First-principles data

When Co2NiSi3P6 in C2 (-2.4% biaxial strain in the (010) plane) is calculated with DFT-HSE06 (remark: doubtful), the calculated band gap is 0.21 eV.
We ran MS0 on tetragonal Ta2NbMo3 in #123 and found that its density of states within about 0.4 eV of the Fermi level is 0.686 states/eV per atom.
When orthorhombic Fe2CoSn3 in #65 is calculated with DFT-PBEsol, the formation energy is -0.07 eV/atom.
When monoclinic TaNO in #12 ((100) plane strained biaxially by -2.4%) is calculated with r2SCAN+SOC, the calculated band gap is 2.69 eV. In experiments on unstrained TaNO (C2/m), the optical gap is 2.15 eV (roughly, at an unstated temperature).
When trigonal HfV2S3Se3 in #156 is calculated with r2SCAN+rVV10, the magnetic moment is 0.23 μB/atom.
When tetragonal MgTaIr2 in #139 is calculated with DFT-r2SCAN, the resistivity times mean free path, ρλ (in the basal plane) is 161.5 10⁻¹⁶ Ω m² and the resistivity times mean free path, ρλ (along c) is 5.795 10⁻¹⁶ Ω m².
We ran PET-OMAD-S (machine-learned potential) on MgZrN2 in R-3m and found that its shear modulus (Hill average) is 128.7 GPa, its Young's modulus (Hill average) is 313.6 GPa, its highest zone-centre vibration of the computed cell is 625.2 cm⁻¹, its Poisson's ratio (Hill average) is 0.218, its longitudinal speed of sound in a polycrystal is 8.233 km/s and its transverse speed of sound in a polycrystal is 4.941 km/s.
When orthorhombic CaAuSb in #38 is calculated with DFT (LDA), the density of states within about 0.4 eV of the Fermi level is 0.330 states/eV per atom.
When monoclinic BaPd2Sn2 in #12 (ε_[100] = +2.4%, uniaxial) is calculated with optB88-vdW, the density of states within about 0.2 eV of the Fermi level is 0.537 states/eV per atom.
We ran DFT-HSE06 on hexagonal ScAl2N3 in #187 (ε_[1-100] = +0.75%, uniaxial) and found that its lattice constant a is 3.485 Å, its lattice constant c is 12.68 Å, its density is 3.530 g/cm³, its mean distance to the nearest neighbour is 1.990 Å, its shortest distance from Al to its first shell of neighbours is 1.963 Å and its longest distance from Al to its first shell of neighbours is 2.181 Å.
We ran DFT-HSE06 on Cu2Si in Immm and found that its calculated band gap is 0.00 eV.
We ran DFT-r2SCAN on orthorhombic KIn3Br4 in #65 and found that its volume is 36.4 Å³/atom.